| Compound | Space group | System | Functional | Result | expt. |
|---|---|---|---|---|---|
| ScAl4BN6 | P3m1 | - | PBEsol | lattice constant a 3.094 Å; lattice constant c 14.98 Å; density 3.313 g/cm³; mean distance to the nearest neighbour 1.825 Å; shortest distance from B to its first shell of neighbours 1.477 Å; longest distance from B to its first shell of neighbours 1.477 Å | - |
| WMoCuAl5 | P4/mmm, no. 123 | -0.8% (001) biaxial strain | PBE | lattice constant a 3.744 Å; lattice constant c 8.313 Å; density 6.813 g/cm³; mean distance to the nearest neighbour 2.648 Å; shortest distance from W to its first shell of neighbours 2.648 Å; longest distance from W to its first shell of neighbours 2.729 Å | - |
| η-Hf3N2 | - | +1% (0001) biaxial strain | r2SCAN | lattice constant a 3.240 Å; lattice constant c 23.17 Å; density 13.32 g/cm³; mean distance to the nearest neighbour 2.277 Å; shortest distance from N to its first shell of neighbours 2.258 Å; longest distance from N to its first shell of neighbours 2.306 Å | unstrained Hf3N2 (ε, R-3m): a = 3.206, c = 23.26 Å (X-ray powder diffraction) |
| SnSiO4 | Cmmm, no. 65 | -4.5% (100) biaxial strain | PBEsol | lattice constant a 6.417 Å; lattice constant b 6.147 Å; lattice constant c 2.824 Å; density 6.285 g/cm³; mean distance to the nearest neighbour 1.815 Å; shortest distance from O to its first shell of neighbours 1.780 Å | - |
| Sn5C4Ge | R3m, no. 160 | - | PBEsol | lattice constant a 3.522 Å; lattice constant c 50.56 Å; density 6.548 g/cm³; mean distance to the nearest neighbour 2.233 Å; shortest distance from Ge to its first shell of neighbours 2.770 Å; longest distance from Ge to its first shell of neighbours 3.087 Å | - |
| cerussite (PbCO3) | Pnma | -1% biaxial strain in the (001) plane | PBE | lattice constant a 6.220 Å; lattice constant b 5.184 Å; lattice constant c 8.664 Å; density 6.353 g/cm³; mean distance to the nearest neighbour 1.566 Å; shortest distance from Pb to its first shell of neighbours 2.625 Å | PbCO3 (Pnma): a = 6.147, b = 5.183, c = 8.499 Å (diffraction, on the paper's own axes); unstrained PbCO3 (cerussite, Pnma): density = 6.55 g/cm³ (from specific gravity) |
| PtCuSn2 | P-3m1, no. 164 | +0.8% (0001) biaxial strain | PBEsol | lattice constant a 4.162 Å; lattice constant c 5.176 Å; density 10.61 g/cm³; mean distance to the nearest neighbour 2.658 Å; shortest distance from Cu to its first shell of neighbours 2.588 Å; longest distance from Cu to its first shell of neighbours 2.727 Å | - |
| Ru6Rh7Co | P3m1 | -2% biaxial strain in the (0001) plane | PBE | lattice constant a 2.660 Å; lattice constant c 30.50 Å; density 12.31 g/cm³; mean distance to the nearest neighbour 2.637 Å; shortest distance from Ru to its first shell of neighbours 2.559 Å; longest distance from Ru to its first shell of neighbours 2.700 Å | - |